* RhUS3 in Pnma: DFT-r2SCAN V/N 18.7 Å³/atom [experimental value: volume = 18.34 Å³/atom (diffraction)]
* Cu5FeS4 in #6: DFT-r2SCAN V/N 15.8 Å³/atom
* FrTi2Cl7 in #11: r2SCAN+U+rVV10 V/N 27.0 Å³/atom
* PbTeS3 in #62: r2SCAN+rVV10 V/N 24.6 Å³/atom
* NaAm2S3 in #71: DFT-r2SCAN V/N 24.0 Å³/atom
* CuCrV4O12 in #5: r2SCAN+U V/N 13.1 Å³/atom
* NaNpSnBr6 in #163: r2SCAN+U V/N 34.2 Å³/atom
* CrFeRh in #187: DFT-r2SCAN V/N 13.0 Å³/atom